Calculated properties

Ca2OTe (Cmcm) by r2SCAN meta-GGA → cell volume per atom 24 Å³/atom
baria (P-4b2) by r2SCAN meta-GGA → magnetic moment per atom 0.0 μ_B/atom
MgPd5P4 (P2/c) by r²SCAN+rVV10 → theoretical density 6.97 g/cm^3, energy relative to competing phases 78 meV/atom, cohesive energy per atom 4.33 eV per atom, density of states at the Fermi level 0.17 per eV per atom
Fe2MnSn (Cmcm) by r2SCAN meta-GGA → magnetic moment per atom 2.2 μ_B/atom [measured: Fe2MnSn (P63/mmc): saturation moment per atom = 1.468 μB (polycrystal, 10 K)]
Sc2Au3P4 (C2/m) by r²SCAN+rVV10 → magnetic moment per atom 0.0 μ_B/atom
BaGa3SbO5 (P-1) by r2SCAN meta-GGA → cell volume per atom 17 Å³/atom
Li2Mn2(SO4)3 (Pbcn) by r²SCAN+U → magnetic moment per atom 0.0 μ_B/atom
EuPtTiTe5 (P2_1/m) by r2SCAN meta-GGA (remark: the magnetic order is undecided) → site magnetic moment (max.) 6.81 μB, volume magnetization μ0M 0.35 T, magnitude of the spin polarisation P at the Fermi energy 57 %, min(E_non-FM) − EFM 0.0 meV per magnetic atom